Calculated properties

compound & symmetry & lab value & theory & bulk modulus B0 [GPa] \\
\hline
CuAuTiHf & #99 & - & DFT (PBEsol) & 152 \\
Ag2SiSTe2 & #36 & - & PET-MAD-S 1.6 (machine-learned potential) & 43 \\
Al12NbTi3 & #229 & - & MACE-MPA-0 (machine-learned potential) & 118 \\
SrSiO3 & R-3m & SrSiO3 (Pm-3m): bulk modulus = 211 GPa (diamond-anvil cell P-V data) & SevenNet-l3i5+D3(BJ) (machine-learned potential) & 129 \\
LiCa2Y3S6 & C2/m & - & PET-OMat-S (machine-learned potential) & 65 \\
Al8Pt6Si & #148 & - & MACE-MPA-0 (machine-learned potential) & 163 \\
GaAl5IrCa & #99 & - & SevenNet-0 (machine-learned potential) & 82 \\
Cu3La2Ca & #123 & - & PET-OMat-S (machine-learned potential) & 45 \\
HfZr3Mo2Si4 & Amm2 & - & DFT (PBEsol) & 178 \\
BiCs2F6 & #164 & - & DFT (PBEsol) & 21 \\
AgGeSiP3 & #8 & - & DFT (PBEsol) & 86 \\
Ba2SO & #115 & - & BEEF-vdW & 34 \\
rock-salt PbSe & #225 & bulk modulus = 47.9 GPa (rock salt, 298 K, high-pressure neutron powder diffraction) & MACE-MPA-0 (machine-learned potential) & 44 \\
IrGe2 & #225 & - & PET-OMAD-S (machine-learned potential) & 161 \\
Co4VHf3Si4 & #6 & - & SevenNet-0 (machine-learned potential) & 195 \\
Ir2La3Ca2 & #12 & - & SevenNet-0 (machine-learned potential) & 36 \\
Sr3Sc2O5Te & P4/mmm & - & DFT (PBEsol) & 89 \\
AlRu3Ta2 & #123 & - & MACE-MPA-0 (machine-learned potential) & 259 \\
AgAlSe2 & P-4m2 & - & DFT (PBEsol) & 62 \\
chalcopyrite SnCdSb2 & - & - & PET-MAD-S 1.6 (machine-learned potential) & 42 \\
HgZnBe2S4 & #6 & - & DFT (PBEsol) & 80 \\
AlCu3Ag2 & #10 & - & MACE-MPA-0 (machine-learned potential) & 105 \\
AlB2N2P & #119 & - & MACE-MPA-0 (machine-learned potential) & 156 \\
Pd4LaCaGe2 & #187 & - & DFT (PBEsol) & 79 \\
In2Hf5 & #12 & - & MACE-MPA-0 (machine-learned potential) & 94 \\
CaSr4Ba & #123 & - & DFT (PBEsol) & 12 \\
PbSnAlNaO6 & #146 & - & DFT (PBEsol) & 130 \\
Al3NiPt2Hf3 & #189 & - & DFT (PBEsol) & 169 \\
NiCu2Al & P4/mmm & - & hybrid DFT (HSE06) & 150 \\
Sc4Ga2O & I4/mmm & - & SevenNet-l3i5 (machine-learned potential) & 87 \\
Rh3Ru & #123 & - & SevenNet-0 (machine-learned potential) & 253 \\
Sn2Ag5CuSb2 & #6 & - & DFT (PBEsol) & 86 \\